Calculated properties

CoNi3Si8 (C2/m), +0.75% biaxial strain in the (010) plane / MACE-MPA-0 (machine-learned potential) / volume per atom: 13.4 Å³/atom
GeSiO4 (P321), at 9 GPa / GGA-PBEsol / volume per atom: 14.3 Å³/atom
CsCl-type AlPt / EAM (force field) / volume per atom: 15.4 Å³/atom
trigonal SnSSe (P-3m1) / PBE+D3(BJ) / volume per atom: 24.0 Å³/atom
rhombohedral AlGaB3N5 (R3m), +1.5% biaxial strain in the (11-20) plane / GGA-PBEsol / volume per atom: 8.0 Å³/atom
hcp Co (P63/mmc), +0.8% biaxial strain in the (0001) plane / GGA-PBE / volume per atom: 11.0 Å³/atom [experimental value: unstrained Co (P63/mmc): volume 11.07 Å³/atom (diffraction)]
triclinic SiO2 (P1) / BKS (force field) / volume per atom: 17.6 Å³/atom [experimental value: volume 14.74 Å³/atom (diffraction)]
orthorhombic Ta3NbSi4 (Pmmm) / r²SCAN / volume per atom: 15.7 Å³/atom